Simulation summary

* hexagonal Mg$_3$BN$_3$, +3% uniaxial strain along [1-100]: r2SCAN volume 12.5 Å³/atom; vs lab value: unstrained Mg3BN3 (P63/mmc): volume = 12.46 Å³/atom (diffraction)
* CrB-type ScSi in Cmcm: LDA volume 17.2 Å³/atom
* MgAg2SiSe4 in I-42m, +1.5% uniaxial strain along [001]: PET-MAD-S 1.6 (machine-learned potential) volume 25.2 Å³/atom
* InGa$_3$P$_3$Sb in R3m: PBEsol volume 23.4 Å³/atom
* Mg$_4$SSe$_3$ in Pm-3m, -1.5% uniaxial strain along [001]: PBEsol volume 19.4 Å³/atom
* PbSi$_6$C$_2$Ge$_5$ in R3m: HSE06 volume 19.2 Å³/atom
* Ga$_4$AsP$_2$Sb in I-4: r2SCAN volume 22.8 Å³/atom
* MgCN$_2$ in R-3m, at 16 GPa: MACE-MPA-0 (machine-learned potential) volume 10.0 Å³/atom
* YAl3 in R-3m: MS-B86bl volume 19.3 Å³/atom
* ZrRu$_2$Zn in P4/mmm: HSE12s volume 15.0 Å³/atom
* Ba$_2$SrIn in P4mm: vdW-DF3-opt2 volume 46.0 Å³/atom
* SiSn in Pmma, +3.6% biaxial strain in the (001) plane: HSE06 volume 27.9 Å³/atom